{"formula": "LaPt5", "sg": "P6/mmm, No. 191", "case": "applied [1-100]–[11-20] shear of +5.4%", "xc": "DFT-r2SCAN", "energy difference ΔE with respect to the unstrained lattice [meV per atom]": 11.28, "shear stress [GPa]": 3.591}
{"formula": "Co4GeTi", "sg": "P-6m2, No. 187", "case": "at p = 20 GPa", "xc": "DFT-PBE", "relative change in volume ΔV/V0 [%]": -8.196}
{"formula": "GaAlSb2", "sg": "P-4m2", "xc": "PET-OMAD-S (machine-learned potential)", "remark": "without LO-TO splitting", "top zone-centre optical mode [cm⁻¹]": 323}
{"formula": "Fe4PtNi5", "sg": "P2/m, No. 10", "case": "-1.5% isotropic strain within the (100) plane", "xc": "SevenNet-0 (machine-learned potential)", "energy difference ΔE with respect to the unstrained lattice [meV per atom]": 5.080, "mean in-plane stress (negative in compression) [GPa]": -4.668}
{"formula": "ordered Ba0.5Ca0.5TiO3", "sg": "Fm-3m, No. 225", "xc": "rigid-ion Morse (force field)", "remark": "without LO-TO splitting", "top zone-centre optical mode [cm⁻¹]": 847}
{"formula": "cubic perovskite calcium titanium trioxide", "xc": "DFT-PBE", "remark": "doubtful", "hole conductivity effective mass (directional harmonic mean) [m0]": 1.185}
{"formula": "alpha-antimony sesquioxide", "case": "+1% isotropic strain within the (001) plane", "xc": "MACE-MPA-0+D3(BJ) (machine-learned potential)", "volume [A^3/atom]": 17.8, "measured": "unstrained Sb2O3 (Fd-3m): volume = 17.10 Å³/atom (diffraction)"}
{"formula": "ZrPtGe", "sg": "F-43m, No. 216", "case": "at p = 4 GPa", "xc": "GW (G0W0@PBE)", "theoretical band gap [eV]": 1.71}
{"formula": "M-yttrium orthotantalate", "sg": "C2/c, No. 15", "xc": "PBE0", "theoretical minimum direct band gap [eV]": 6.627, "measured": "band gap = 5.0 eV (transmittance)"}
{"formula": "ordered Cd0.25Zn0.25Hg0.5Te", "sg": "P-42m, No. 111", "case": "+3% [001] uniaxial strain", "xc": "DFT-PBEsol", "energy difference ΔE with respect to the unstrained lattice [meV per atom]": 2.452, "tension-positive uniaxial stress [GPa]": 0.867}
{"formula": "Cs2OsCl3Br3", "sg": "Fmm2, No. 42", "xc": "DFT-PBEsol", "N(E) within ~0.2 eV of EF [states/eV per atom]": 0.639, "spin polarization near the Fermi level [%]": -99.68, "maximum spin magnetic moment on a single atom [μ_B]": 1.300}
{"formula": "NaAgPdH4", "sg": "P42/mmc", "xc": "SevenNet-l3i5 (machine-learned potential)", "remark": "doubtful: it relaxed to a cell whose proportions differ from the given one's by over 8%", "enthalpy of formation [eV per atom]": 0.02}
{"formula": "fcc iridium", "sg": "Fm-3m, No. 225", "xc": "rSCAN", "N(E) within ~0.2 eV of EF [states/eV per atom]": 0.888, "average band velocity magnitude at EF [10⁵ m/s]": 8.123}
{"formula": "3C-carborundum", "sg": "F-43m, No. 216", "xc": "DFT-PBEsol", "remark": "doubtful: it includes the strain energy of another functional's geometry", "enthalpy of formation [eV per atom]": -0.26, "measured": "formation enthalpy = -65.3 kJ/mol (cubic, beta, 298.15 K)"}
{"formula": "ordered Ge0.5Si0.5O2", "sg": "P21/c, No. 14", "xc": "DFT-PBE", "a-axis lattice constant [Å]": 5.169, "b lattice parameter [Å]": 4.368, "c [Å]": 5.168, "mass per unit volume [g/cc]": 5.143, "average distance from each atom to its closest neighbor [Å]": 1.797, "lattice parameter β (conventional cell) [°]": 114.3}
{"formula": "NaCl-type zirconium monoarsenide", "xc": "SevenNet-0 (machine-learned potential)", "Hill shear modulus [GPa]": 43.68, "Young's modulus (Voigt–Reuss–Hill average) [GPa]": 117.7, "elastic tensor component C11 [GPa]": 259.7, "elastic tensor component C12 [GPa]": 62.10, "elastic tensor component C44 [GPa]": 23.47, "VRH Poisson's ratio": 0.347}
{"formula": "Pb3GeSn2", "sg": "Imm2, No. 44", "xc": "SevenNet-0 (machine-learned potential)", "remark": "doubtful: it relaxed to a cell whose proportions differ from the given one's by over 8%", "Hill shear modulus [GPa]": 3.10, "Young's modulus (Voigt–Reuss–Hill average) [GPa]": 9.01, "VRH Poisson's ratio": 0.452, "longitudinal sound speed in the polycrystalline material [km/s]": 2.272, "polycrystalline transverse sound velocity [km/s]": 0.676, "θD^el [K]": 68.24}
{"formula": "InGa2BN4", "sg": "P3m1, No. 156", "case": "at p = 8 GPa", "xc": "LAK", "theoretical band gap [eV]": 1.63}
{"formula": "ordered W0.75Mo0.25O3", "sg": "I4mm, No. 107", "case": "at p = 3 GPa", "xc": "RPBE", "volume [A^3/atom]": 14.4}
{"formula": "B2NP", "sg": "R-3m, No. 166", "xc": "PET-OMAD-S (machine-learned potential)", "remark": "without LO-TO splitting", "top zone-centre optical mode [cm⁻¹]": 749}
{"formula": "Co2Ni3Si10", "sg": "R-3m", "case": "+0.5% uniaxial strain along [0001]", "xc": "DFT-PBEsol", "theoretical band gap [eV]": 0.00}
{"formula": "Ba2ZrPbO6", "sg": "P4/mmm, No. 123", "xc": "DFT-PBEsol", "volume [A^3/atom]": 15.2}
{"formula": "zinc-blende CdS", "sg": "F-43m", "xc": "DFT-r2SCAN", "VRH Poisson's ratio": 0.373, "longitudinal sound speed in the polycrystalline material [km/s]": 4.214, "polycrystalline transverse sound velocity [km/s]": 1.898, "θD^el [K]": 217.0, "measured": "CdS (P63mc): Debye temperature = 216 K (calorimetric, low-temperature limit, T = 0; Mn impurity present); CdS (hexagonal, P63mc): Poisson's ratio = 0.38 (polycrystal, 293 K); CdS (hexagonal, point group 6mm, P63mc): longitudinal speed of sound = 4500 m/s (single crystal, extensional mode); CdS (wurtzite, P63mc): transverse speed of sound = 1.84 km/s"}
{"formula": "aluminum orthotantalate", "sg": "C2/c, No. 15", "case": "+0.75% isotropic strain within the (001) plane", "xc": "HSE06@PBE", "theoretical minimum direct band gap [eV]": 5.361}
{"formula": "GeSi2O6", "sg": "C2, No. 5", "xc": "AM05", "remark": "doubtful", "hole conductivity effective mass (directional harmonic mean) [m0]": 3.464}
{"formula": "CuAlI4", "case": "two-dimensional crystal", "xc": "PBE+D3(BJ)", "theoretical band gap [eV]": 0.48}
{"formula": "Ba2FeTaO6", "sg": "P4/mmm", "xc": "DFT (LDA)", "N(E) within ~0.2 eV of EF [states/eV per atom]": 0.255, "spin polarization near the Fermi level [%]": -41.23, "maximum spin magnetic moment on a single atom [μ_B]": 3.059}
{"formula": "ordered Hf0.5Zr0.25Ti0.25N", "sg": "Cmmm, No. 65", "xc": "DFT-PBE", "theoretical band gap [eV]": 0.00}
{"formula": "B2 AuZn", "xc": "DFT-PBE", "volume [A^3/atom]": 16.2, "measured": "volume = 16.23 Å³/atom (diffraction)"}
{"formula": "ordered Si0.5Ge0.5", "sg": "R3m, No. 160", "case": "+0.5% isotropic strain within the (0001) plane", "xc": "Tersoff (force field)", "energy difference ΔE with respect to the unstrained lattice [meV per atom]": 0.660, "mean in-plane stress (negative in compression) [GPa]": 0.986}
{"formula": "ordered Sn0.125Ge0.875S0.125Se0.875", "sg": "Pm, No. 6", "case": "+0.75% [001] uniaxial strain", "xc": "optB88-vdW", "remark": "doubtful", "me* [m0]": 0.31}
{"formula": "Nb2WMo3", "sg": "Cmm2", "case": "-2% biaxial strain in the (001) plane", "xc": "DFT-PBE", "volume [A^3/atom]": 16.2}